First-principles data

Within HSE06@PBE, the (001) surface of moganite (SiO2) (space group C2/c) (13.7 Å film) is found to have an ionisation energy of 8.07 eV. Experiment gives SiO2 (amorphous) an ionisation energy of 9.4 eV. Within GGA-PBEsol, a (001) slab of YSc₄N₅ (space group I4/m) (d_slab = 6.8 Å) is found to have an ionisation energy of 3.41 eV. A sheet of Bi2SbAsSeTe5 (space group Pm) (1 layer) was studied in r2SCAN+rVV10, where its ionisation energy equals 5.19 eV. A nanosheet of Mo₂S₃Te (space group Cm) (2 layers thick) was studied in HSE06@PBE (remark: doubtful), where its ionisation energy equals 6.08 eV. Within r²SCAN, a (001) slab of rock-salt MgS (space group Fm-3m) (d_slab = 15.5 Å) is found to have an ionisation energy of 5.72 eV. A nanosheet of 4H-GaSe (thickness 1 layer) was studied in r2SCAN+D3(BJ), where its ionisation energy equals 6.06 eV. In experiments on GaSe (phase not stated), the ionisation energy is 5.4 eV. A (11-20) slab of 15R-ZnS (space group R3m) (d_slab = 7.6 Å) was studied in LDA, where its ionisation energy equals 6.19 eV. When ZnS (phase not stated) is measured, the ionisation energy is 7.5 eV (photothreshold). Within HSE06+D3(BJ), a (11-20) slab of wurtzite LiCl (d_slab = 9.8 Å) is found to have an ionisation energy of 8.57 eV. Within HSE06@PBE, a sheet of Bi3SbTe6 is found to have an ionisation energy of 5.51 eV. The (010) surface of Sc4InN5 (space group Immm) (9.0 Å film) was studied in LDA, where its ionisation energy equals 4.21 eV. A (10-10) slab of layered hexagonal AlN (d_slab = 14.3 Å) was studied in PBEsol+D3(BJ), where its ionisation energy equals 4.64 eV. In experiments on AlN (P63mc), the ionisation energy is 9.5 eV (air-exposed epitaxial film, unchanged after sputter and anneal, synchrotron ARUPS). The (100) surface of Y2Si3N4O3 (space group P-421m) (7.6 Å film) was studied in LAK, where its ionisation energy equals 4.52 eV. A (110) slab of cubic AlP (d_slab = 7.8 Å) was studied in r2SCAN+rVV10, where its ionisation energy equals 6.03 eV. Within MS2, a nanosheet of SnPtS₄ (space group C2/m) (3 layers thick) is found to have an ionisation energy of 6.24 eV. A (11-20) slab of hexagonal-diamond Ge (space group P6₃/mmc) (H-terminated 12.0 Å slab) was studied in GGA-PBEsol, where its ionisation energy equals 4.34 eV. Within r²SCAN, a (11-20) slab of GaAlPSb (space group R3m) (d_slab = 8.3 Å) is found to have an ionisation energy of 5.26 eV. Within PBE+D3(BJ), a nanosheet of Sb₂STe₂ (space group R3m) (thickness 1 layer) (remark: doubtful) is found to have an ionisation energy of 5.71 eV. The (0001) surface of beta-Sn3N4 (space group P63/m) (6.9 Å film) was studied in GGA-PBEsol, where its ionisation energy equals 5.26 eV. In experiments on Sn3N4 (Fd-3m), the ionisation energy is 5.9 eV (film). A (11-20) slab of Al₃PAs₂ (space group P3m1) (d_slab = 5.9 Å) was studied in r²SCAN, where its ionisation energy equals 5.65 eV. Within GGA-PBE, a sheet of Bi2Te2S is found to have an ionisation energy of 5.70 eV. A (100) slab of rutile GeO₂ (d_slab = 11.2 Å) was studied in LAK, where its ionisation energy equals 8.95 eV. Within GGA-PBEsol, the (110) surface of Cs2NiO2 (space group I4/mmm) (12.3 Å film) is found to have an ionisation energy of 3.63 eV. Within WC, a sheet of Cr2ICl5 (remark: doubtful) is found to have an ionisation energy of 6.50 eV. A (100) slab of GaAl₂SbAs₂ (space group I-4m2) (d_slab = 4.2 Å) was studied in HSE06@PBE, where its ionisation energy equals 5.44 eV.